DFT results

* Cd3MoN4 (Pmn21): PBEsol heat of formation 0.04 eV atom⁻¹
* CuAl2-type Ta<sub>2</sub>Ni: EAM (force field) volume per atom 15.4 Å³ per atom [experiment: volume 15.55 Å³/atom (diffraction)]
* bismuth tungsten oxide (#41), uniaxial strain ε = -1.5% along [010]: PBEsol (remark: without LO-TO splitting) highest-frequency Γ mode without LO–TO splitting 969 1/cm [experiment: unstrained Bi2WO6 (orthorhombic Aurivillius, Pca21): highest zone-centre phonon 816 cm⁻¹ (powder, 300 K, Raman)]
* PdAl<sub>2</sub> (#225): HSE06 computed band gap 0.00 eV
* MgScInSi (#47): HSE06 (remark: without LO-TO splitting) highest-frequency Γ mode without LO–TO splitting 293 1/cm
* BaSrF4 (P4/mmm), 1 + 1 superlattice: PBEsol heat of formation -3.93 eV atom⁻¹
* La<sub>3</sub>YBi<sub>4</sub> (#65), +2.25% [100]/[001] shear strain: HSE06 computed band gap 0.00 eV
* AgZn<sub>2</sub>InSe<sub>4</sub> (#121): r²SCAN+SOC computed smallest direct gap 0.867 eV
* Cs<sub>2</sub>K<sub>2</sub>AgAuSb<sub>2</sub> (#2): r²SCAN+D3(BJ)-ATM orientationally averaged effective hole mass (harmonic average) 3.165 m_0
* Hf<sub>2</sub>MnRh (#123): rSCAN (remark: doubtful) Fermi-surface average of v<sub>F</sub> 3.210 10⁵ m/s
* Hf2Cr3Mn (R-3m), +3.6% uniaxial strain along [11-20], other dimensions held: AM05 DOS near E<sub>F</sub> (about ±0.2 eV) 0.722 states/eV per atom, elastic strain energy 16.68 meV/atom, uniaxial tensile stress (negative in compression) 10.43 GPa
* Ca<sub>2</sub>CdZnSe<sub>2</sub>S<sub>2</sub> (#5): PBEsol computed band gap 1.76 eV
* ReNi<sub>2</sub> (#63): PBEsol Debye temperature derived from elastic moduli 420.7 K
* Zn3Al3SbAs2Se3 (Cm): PBEsol (remark: doubtful) mean clamped-ion dielectric constant 8.935, orientationally averaged refractive index in the long-wavelength limit 2.989
* LiBrF2 (P63/mmc): r2SCAN computed smallest direct gap 1.147 eV
* Cd<sub>2</sub>Zn<sub>2</sub>SeTe<sub>3</sub> (#160): TASK m<sub>e</sub>* 0.17 m_0